Na3HF2 [Immm] was studied in RS-DDH, where its calculated minimum direct band gap equals 9.284 eV.

Within DFT (LDA), Ba2PdPtGe6 [Amm2] (remark: doubtful: it includes the strain energy of another functional's geometry) is found to have a ΔH_f of -0.70 eV per atom.

MnRe2FeB4 [Pm] was studied in AM05 (remark: doubtful: it includes the strain energy of another functional's geometry), where its mixing energy relative to Mn3FeB4 and Re3FeB4 in the Pm structure equals -7.057 meV atom⁻¹.

RbSnInCl6 [P312] was studied in hybrid DFT (HSE06), where its effective mass of electrons equals 1.07 m0.

Within r²SCAN+D3(BJ), rutile GeO2 [P42/mnm] (+3% shear strain between [001] and [110]) is found to have a calculated minimum direct band gap of 2.597 eV. When unstrained GeO2 (rutile, P42/mnm) is measured, the band gap is 4.68 eV (10 K, optical absorption).

Within DFT (PBEsol), Zn6SeTe5 [Pmm2] (remark: without LO-TO splitting) is found to have a highest Γ-point phonon frequency of 213 1/cm.

Y2Ir2Ag [Immm] was studied in DFT (LDA), where its calculated bandgap energy equals 0.00 eV.

Within DFT (r2SCAN), CaCdSe2 [R-3m] is found to have a lowest optical phonon frequency at Γ (imaginary shown as negative) of 84.46 1/cm, an average lattice thermal conductivity at 300 K of 1.717 W/(m K), a κ_L (⊥ c, 300 K) of 1.670 W/(m K), a lattice contribution to the c-axis thermal conductivity at 300 K of 1.810 W/(m K) and an average lattice thermal conductivity of the isotopically pure crystal at 300 K of 1.732 W/(m K).

Within DFT (PBEsol), BaInGa3 [I-4m2] is found to have a volume of 23.5 Å³ per atom.

BeCdHg2Te4 [I-4] was studied in PET-OMat-S (machine-learned potential), where its bulk modulus equals 38 GPa.

Cs2NaInH6 [Fm-3m] was studied in PBEsol+D3(BJ)-ATM, where its calculated bandgap energy equals 1.21 eV.

Within TASK, PbBrI [R-3m] is found to have a calculated minimum direct band gap of 3.671 eV.